compound	symmetry	system	functional	remark	result	expt.
spinel CoCr₂O₄	Fd3̄m, no. 227	(001) plane strained biaxially by -2.4%, remaining dimensions unchanged	GGA-PBEsol	-	mean distance to the closest neighbouring atom 1.930 Å; shortest Co–neighbor distance in the first coordination shell 1.918 Å; longest Co–X distance (X = first-shell neighbor) 1.918 Å	-
orthorhombic BaTiO₃	Amm2, no. 38	(010) plane strained biaxially by +1.5%, remaining dimensions unchanged	HSE	-	calculated min. direct gap 3.921 eV	unstrained BaTiO3 (P4mm): smallest direct gap = 3.05 eV (298 K, optical absorption)
TaNbMoP3	P-6	-	r²SCAN	doubtful: it includes the strain energy of another functional's geometry	heat of formation -0.93 eV/atom	-
Sn₂ZrPtS₄Se₄	-	isolated sheet, uniaxial ΔL/L0 = +1.5% along the in-plane direction orthogonal to a shortest lattice vector	GGA-PBEsol	-	strain-induced change in total energy 1.812 meV atom⁻¹; σ2D (uniaxial, tensile positive) 0.974 N/m	-
rhombohedral LiNaCl₂	R3̄m, no. 166	at 9 GPa	r²SCAN	-	unit-cell edge length a 3.538 Å; c-axis lattice parameter 17.70 Å; D_calc 2.618 g/cm3; mean distance to the closest neighbouring atom 2.483 Å; average nearest-neighbor distance at the 6-coordinate Na site 2.600 Å	-
tetragonal CoNiSi₄	P4/mmm, no. 123	-	LDA	-	calculated E_gap 0.00 eV	-
wurtzite GaP	P6₃mc, no. 186	-	GW (G0W0 from PBEsol)	-	calculated E_gap 2.07 eV	GaP (P63mc): band gap = 2.19 eV (nanostructure, film, 10 K, photoluminescence excitation)
orthorhombic HfVC	Pnma, no. 62	-	GGA-PBEsol	-	atomic volume 13.5 Å3/atom	-
B1 LiCl	-	-	rSCAN	-	average electron effective mass 0.47 m0	-
cubic Ba₄HfZr₃O₁₂	Im3̄m, no. 229	(001) plane strained biaxially by +2%, remaining dimensions unchanged	LDA	-	calculated min. direct gap 3.113 eV	-
tetragonal MgCu₂SnS₄	I4̄, no. 82	-	GGA-PBEsol	-	D_calc 4.087 g/cm3; mean distance to the closest neighbouring atom 2.321 Å; unit-cell edge length a 5.424 Å; c-axis lattice parameter 11.00 Å; average nearest-neighbor distance at the 4-coordinate Cu site 2.284 Å	-
rhombohedral NaMoSO	R3m, no. 160	-	GGA-PBEsol	-	heat of formation -1.18 eV/atom	-
orthorhombic AuCuSn₂	Imm2, no. 44	ε_biax = +2% in the (010) plane	rev-vdW-DF2	-	DOS within ~0.4 eV of EF 0.360 states/eV per atom	-
SrMgB8	Pmn21	-	MACE-MPA-0 (machine-learned potential)	without LO-TO splitting	highest optical phonon frequency at Γ 933 1/cm	-
Sr11Co2Si10	C2/m	-	GGA-PBE	-	maximum local spin moment 0.000 μB	-
InAgTe2	P-421m	on the lattice of YAgTe2	LAK	doubtful	DOS within ~0.2 eV of EF 0.207 states/eV per atom	-